formula & space group & case & theory & volume [Å³ per atom] & experiment \\
\hline
U3Si & P42/mmc & no spin & r2SCAN & 19.9 & U3Si (Pm-3m): volume 20.52 Å³/atom (diffraction) \\
lithia & P-62m, #189 & - & r2SCAN & 7.5 & Li2O (Fm-3m): volume 8.23 Å³/atom (diffraction) \\
FeScGeSe5 & P-1, #2 & - & r2SCAN+rVV10 & 24.2 & - \\
Sr2MgIn2N4 & P4/mmm, #123 & - & r2SCAN & 21.5 & - \\
BaMnSc2S5 & P2_1/m, #11 & - & r2SCAN & 23.2 & - \\
tungsten diboride & R-3m, #166 & - & r2SCAN & 9.5 & WB2 (P6/mmm): volume 8.03 Å³/atom (diffraction) \\
HfV2C & P4/nmm, #129 & - & r2SCAN & 13.5 & - \\
MoNi2ZnP3 & Pm, #6 & - & r2SCAN+rVV10 & 13.4 & - \\
tantalum dioxide & Immm, #71 & - & r2SCAN+rVV10 & 13.0 & TaO2 (I41/a): volume 11.31 Å³/atom (diffraction) \\
Co3B2 & C2/m, #12 & - & r2SCAN & 8.3 & - \\
Ga3Br5 & R3, #146 & - & r2SCAN+rVV10 & 32.6 & - \\
CuGa2PS2 & I-4m2, #119 & - & r2SCAN+rVV10 & 19.0 & - \\
Nb3Ag5 & Cmmm, #65 & - & r2SCAN & 17.8 & - \\
MoIr & I4_1/amd, #141 & NSP calculation & r2SCAN & 14.8 & MoIr (Pmma): volume 14.64 Å³/atom (diffraction) \\
strontium hydride & Fm-3m, #225 & - & r2SCAN & 16.8 & SrH2 (Pnma): volume 14.93 Å³/atom (293 K, diffraction) \\
Ag3Sb & Pm-3m, #221 & - & r2SCAN+rVV10 & 18.9 & Ag3Sb (Pmm2): volume 18.69 Å³/atom (diffraction) \\
silicon ditelluride & Ibam, #72 & - & r2SCAN & 37.6 & - \\
FeTa2Te6 & C2/m & - & r2SCAN+rVV10 & 27.1 & - \\
InNbF8 & C2/c, #15 & - & r2SCAN+rVV10 & 14.0 & - \\
BiV3O6 & P6_3/mcm, #193 & - & r2SCAN+U+rVV10 & 11.6 & - \\
MnInAl2 & P4/nmm, #129 & - & r2SCAN & 18.3 & - \\
Ag2TiO3 & Cmc21 & - & r2SCAN & 14.7 & Ag2TiO3 (C2/c): volume 13.18 Å³/atom (diffraction) \\
MgCr3Te6 & P-31m, #162 & - & r2SCAN & 25.5 & - \\
Mg2MnWN4 & P2_1/m, #11 & - & r2SCAN & 9.5 & - \\
WNi3P4 & P6_3/mmc, #194 & - & r2SCAN+rVV10 & 12.8 & - \\
PuCmFe4 & R-3m, #166 & - & r2SCAN & 16.5 & - \\
NbWS5 & Pmn2_1, #31 & - & r2SCAN+rVV10 & 20.4 & - \\
PtOF2 & Pbcn, #60 & - & r2SCAN+rVV10 & 12.2 & - \\
IrZnGa & C2/c, #15 & - & r2SCAN+rVV10 & 13.8 & - \\
Sr3YFeN4 & P2_1, #4 & - & r2SCAN & 18.2 & - \\
GeNb2MoO10 & P-4, #81 & - & r2SCAN+rVV10 & 13.0 & - \\
Al3CrO6 & R3 & - & r2SCAN+U & 8.8 & - \\